C$_{5}$H$_{5}$FBrN (P2$_{1}$/m, No. 11) (at p = 3 GPa) was studied in DFT-LDA, where its electron effective mass equals 1.71 m_e.
Within r2SCAN meta-GGA, CsI$_{5}$NiRb (Imm2, No. 44) is found to have a mean atomic volume of 44.8 Å3/atom.
Within DFT-LDA, SeSnZn (P3m1, No. 156) is found to have an electronic density of states near the Fermi level (within about 0.2 eV) of 0.335 states/eV per atom and a Fermi-surface average of v$_{F}$ of 8.712 10⁵ m/s.
Cd$_{4}$HgSe$_{5}$TeZn (Cm, No. 8) (ε = +3% along [001], all other strain components zero) was studied in DFT (PBEsol), where its strain-induced change in total energy equals 4.937 meV/atom and its uniaxial stress (+ tensile, − compressive) equals 2.038 GPa.
Within r2SCAN meta-GGA, Pd$_{2}$PtSi$_{4}$Zr (Pm, No. 6) is found to have a formation energy per atom of -0.51 eV per atom.
Within HSE06 hybrid DFT, cubic perovskite O$_{3}$SrTa (Pm$\bar{3}$m, No. 221) (+1.5% (110) biaxial strain) is found to have a calculated band-gap energy of 0.00 eV.
CaO$_{2}$Sr (P$\bar{3}$m1, No. 164) (ordering with P$\bar{3}$m1 symmetry, 38% of pairs unlike) was studied in r2SCAN meta-GGA, where its relative energy taking the P$\bar{3}$m1 atomic ordering with 25% unlike-species pairs as zero equals -0.464 meV/atom.
Within DFT (PBEsol), Al$_{3}$Co$_{2}$W$_{3}$ (P$\bar{6}$2m, No. 189) (+1.2% (11$\bar{2}$0) biaxial strain) is found to have a mean atomic volume of 14.3 Å3/atom.
Fe$_{5}$MnPdPt (Amm2, No. 38) was studied in DFT (PBEsol), where its magnetic moment per atom equals 2.19 μ_B/atom.
Within r2SCAN meta-GGA, AgGaS2 (P-4m2) (on the lattice of AgGaSe2) is found to have a mean nearest-neighbour distance of 2.466 Å and an avg. NN distance at the S site (4 neighbors) of 2.542 Å.
Within HSE06 hybrid DFT, AlAs$_{2}$Ga$_{3}$Sb$_{2}$ (R3m, No. 160) is found to have a calculated band-gap energy of 0.41 eV.
Within r2SCAN meta-GGA, Sr3ZnO4 (Amm2) (on the lattice of Ba3ZnO4) is found to have a median of the optical transition energies of 7.128 eV.
MoO$_{8}$Tl$_{2}$W (Pmmm, No. 47) was studied in r2SCAN meta-GGA, where its mean atomic volume equals 13.3 Å3/atom.
InLuS$_{3}$ (Cmc2$_{1}$, No. 36) was studied in rev-vdW-DF2, where its median of the optical transition energies equals 5.235 eV.
BaFeLaO$_{6}$Sn (Pc, No. 7) (spins antiparallel between neighbouring (001) planes) was studied in r2SCAN meta-GGA, where its mean atomic volume equals 13.2 Å3/atom.
Within PET-OMat-S (machine-learned potential), Co$_{3}$Cu$_{3}$Sn$_{2}$ (Pmmm, No. 47) is found to have a Hill shear modulus of 39.72 GPa, a VRH Young's modulus of 108.2 GPa, a ν$_{H}$ of 0.362, a polycrystalline longitudinal sound velocity of 4.447 km s⁻¹, an aggregate shear-wave velocity V$_{S}$ of 2.070 km s⁻¹ and an elastic Debye temperature θ$_{D}$ of 291.1 K.
Au$_{4}$MgScZn$_{2}$ (R$\bar{3}$m, No. 166) (ordering with R$\bar{3}$m symmetry, 50% of pairs unlike) was studied in DFT-LDA (remark: doubtful: it includes the strain energy of another functional's geometry), where its relative energy taking the R$\bar{3}$m atomic ordering with 100% unlike-species pairs as zero equals 34.91 meV/atom.
Within DFT (PBEsol), Ga$_{4}$Se$_{5}$Te (C2, No. 5) (remark: without LO-TO splitting) is found to have a top zone-centre optical mode of 224 cm-1.
Within DFT (PBEsol), Ag$_{3}$CoCu$_{4}$ (P2/m, No. 10) (remark: without LO-TO splitting) is found to have a top zone-centre optical mode of 250 cm-1.
Within M05, 15R-SZn is found to have a calculated band-gap energy of 4.38 eV. When SZn (zincblende, F-43m) is measured, the band gap is 3.7 eV (300 K).
Within DFT (PBEsol), K2PtCl6-type Cl$_{6}$Rb$_{2}$Te is found to have an a-axis length of 10.20 Å, a theoretical density of 3.200 g/cm³ and a mean nearest-neighbour distance of 2.776 Å. Experimentally, it has a = 10.25 Å (K2PtCl6 type (J1_1)) and a density of 3.16 g/cm³.
Within PBEsol+DMFT, C$_{2}$Hf$_{3}$N$_{2}$Ru (R$\bar{3}$m, No. 166) (cell parameters taken from Hf$_{3}$TaC$_{2}$N$_{2}$) is found to have a maximum dynamically screened moment of a d shell in the paramagnetic state of 0.187 μB, a maximum short-time (τ = 0) d-shell moment of 1.489 μB and a QP mass enhancement of 1.149.
Within mBEEF, InAlWO6 (P-31c) is found to have a calculated band-gap energy of 3.00 eV.
Within r2SCAN meta-GGA, Li2ZnGeSe4 (I-42m) is found to have a mean atomic volume of 23.0 Å3/atom. In the lab, Li2ZnGeSe4 (Pc) shows a volume of 23.15 Å³/atom (296 K, diffraction).
Within DFT (PBEsol), N$_{3}$NbTiV (P3m1, No. 156) is found to have a mean atomic volume of 9.4 Å3/atom.
rock salt NpS was studied in PBEsol+SOC, where its largest atomic spin magnetic moment equals 2.849 μB and its largest magnitude of the atomic orbital moment μ$_{L}$ equals 2.690 μB. In the lab, NpS (Fm-3m) shows an ordered moment of 0.9 μB (for Np, 4.2 K).
AlAs$_{3}$In$_{5}$Sb$_{3}$ (P3m1, No. 156) was studied in DFT (PBEsol), where its calculated band-gap energy equals 0.00 eV.
CdNRhSr$_{2}$ (P4/mmm, No. 123) was studied in DFT-LDA, where its mean atomic volume equals 21.4 Å3/atom.
Within rVV10, 1T-PtSe2 (P-3m1) is found to have an electronic density of states near the Fermi level (within about 0.2 eV) of 0.277 states/eV per atom and a Fermi-surface average of v$_{F}$ of 4.034 10⁵ m/s.
Ag$_{4}$In$_{4}$S$_{3}$Se$_{5}$ (P1, No. 1) was studied in HSE06 hybrid DFT, where its longest S bond length in the first coordination shell equals 2.602 Å.
Ni2CoAl4 (R-3m) was studied in r2SCAN+rVV10, where its mean atomic volume equals 14.3 Å3/atom.
BeLiP (P6$_{3}$/mmc, No. 194) was studied in DFT-LDA, where its formation energy per atom equals -0.57 eV per atom.